DFT results

| compound | symmetry | system | method | remark | ionization energy [eV] | lab value |
|---|---|---|---|---|---|---|
| CsCuS4(011) | P212121, #19 | Cs-terminated, with S beneath, from the bulk band edges | r2SCAN+rVV10 | - | 4.02 | - |
| SrPO3F | P21/c | (001) surface, ending in O over OF, from the bulk band edges | HSE06 hybrid DFT | - | 8.41 | - |
| Ca7CuPt2O12(001) | C2, #5 | Ca-terminated, with O beneath, from the bulk band edges | r2SCAN meta-GGA | - | 4.24 | - |
| Li2ZnSnSe4(010) | Pc, #7 | LiZnSe2-terminated, with LiSnSe2 beneath, from the bulk band edges | HSE06 hybrid DFT | - | 6.52 | - |
| ScRhO3(010) | P21/c, #14 | terminated by a half layer of O, with O and 2 Rh beneath, from the bulk band edges | HSE06 hybrid DFT | - | 6.24 | - |
| Ba4InNbO8(010) | Cmmm, #65 | O-terminated, with Ba2O beneath, from the bulk band edges | r2SCAN meta-GGA | - | 3.92 | - |
| MgNiO2(101) | I41/amd, #141 | MgO-terminated, with NiO beneath, from the bulk band edges | HSE06 hybrid DFT | - | 5.59 | - |
| CsHSO4 | P21/c | (010) surface, ending in H over half a plane of O, O and CsS, from the bulk band edges | r2SCAN meta-GGA | - | 6.51 | - |
| α-GeSe | Pnma | (001) surface, ending in Ge over Se, from the bulk band edges | r2SCAN+rVV10 | - | 4.76 | GeSe (orthorhombic layered, Pnma): ionisation energy 5.48 eV (XPS) |
| Ba5Ru2O9(O2) | C2/c, #15 | (110) face, terminated by Ba (out of Ba3Ru2), with O, a half layer of O, 2 O, Ba2Ru2 (out of Ba3Ru2) and 2 O beneath, from the bulk band edges | HSE06 hybrid DFT | - | 4.29 | - |
| BaCe2FeS5(101) | I4/mcm, #140 | terminated by 1.5 S (out of 2 S), with Ce beneath, from the bulk band edges | r2SCAN meta-GGA | - | 4.73 | - |
| La2Ti3O9(31-1) | C2/m, #12 | La2O3-terminated, with Ti3O6 beneath, from the bulk band edges | HSE06 hybrid DFT | - | 5.44 | - |
| InMoO4(100) | P21/c, #14 | O-terminated, with Mo beneath, from the bulk band edges | r2SCAN+U | - | 7.82 | - |
| Cu2InGaO4(10-10) | P-3m1, #164 | CuO2-terminated, with InGa beneath, from the bulk band edges | HSE06 hybrid DFT | - | 5.79 | - |
| LaBiO4(11-1) | C2/c, #15 | O-terminated, with Bi beneath, from the bulk band edges | HSE06 hybrid DFT | - | 8.07 | - |
| Zn2SnSiAs4 | I-42m | (101) surface, ending in Sn over As, from the bulk band edges | r2SCAN meta-GGA | - | 4.47 | - |
| pyrochlore Nd2Pt2O7(331) | - | terminated by 2 O, with NdPt (out of NdPt3) and 2 O beneath, from the bulk band edges | r2SCAN meta-GGA | 4f levels left out | 5.21 | - |
| Na2Te2O5(001) | C2/c, #15 | O-terminated, with Te, Na, 2 O, O, Te, Na, 2 O, Na, Te, O, 2 O, Na, Te, O and TeO beneath, from the bulk band edges | HSE06 hybrid DFT | - | 5.93 | - |
| Cu2MgSiSe4 | I-42m | (103) surface, ending in Cu over Se, from the bulk band edges | r2SCAN meta-GGA | - | 5.14 | - |
| Al2SbP | I-42d | (110) surface, ending in Al over SbP, from the bulk band edges | HSE06 hybrid DFT | - | 5.58 | - |
| stannite-type Cu2FeSnSe4(110) | - | Se-terminated, with 2 Cu beneath, from the bulk band edges | HSE06 hybrid DFT | - | 5.91 | - |
| CdZn2Te3(33-1) | Cc, #9 | CdZn2Te3-terminated, with CdZn2Te3 beneath, from the bulk band edges | HSE06 hybrid DFT | - | 5.67 | - |
| Sr2V2O7(001) | P-1, #2 | O-terminated, with O and SrO beneath, from the bulk band edges | HSE06 hybrid DFT | - | 7.42 | - |
| anglesite (PbSO4) | Pnma | (001) surface, ending in O over O and Pb, from the bulk band edges | HSE06 hybrid DFT | - | 8.40 | - |
| Cu2InAlS4(110) | I-4, #82 | CuInS2-terminated, with S beneath, from the bulk band edges | HSE06 hybrid DFT | - | 6.06 | - |
| Ba2La2Se5 | Cmce | (001) surface, ending in half a plane of Ba2Se over LaSe2, from the bulk band edges | HSE06 hybrid DFT | - | 4.46 | - |
| La3SbO7(001) | Cmcm, #63 | La2O3-terminated, with 2 O beneath, from the bulk band edges | HSE06 hybrid DFT | - | 4.91 | - |
| Y3GaS6(010) | Cmc21, #36 | terminated by 2 S, with S beneath, from the bulk band edges | r2SCAN meta-GGA | - | 7.14 | - |
| Mg3CdSe4 | P-43m | (100) surface, ending in half a plane of Mg over 2 Se, from the bulk band edges | r2SCAN+rVV10 | - | 5.85 | - |
| InF3 | R-3c | (01-12) surface, ending in half a plane of F over F and In, from the bulk band edges | r2SCAN meta-GGA | - | 11.44 | - |
| Ba3PN(0001) | P63/mmc, #194 | terminated by a half layer of N, with Ba3P beneath, from the bulk band edges | HSE06 hybrid DFT | - | 3.57 | - |
| ZnSeO4·H2O | C2/c | (111) surface, ending in H over H, O, O and O, from the bulk band edges | HSE06 hybrid DFT | - | 8.94 | - |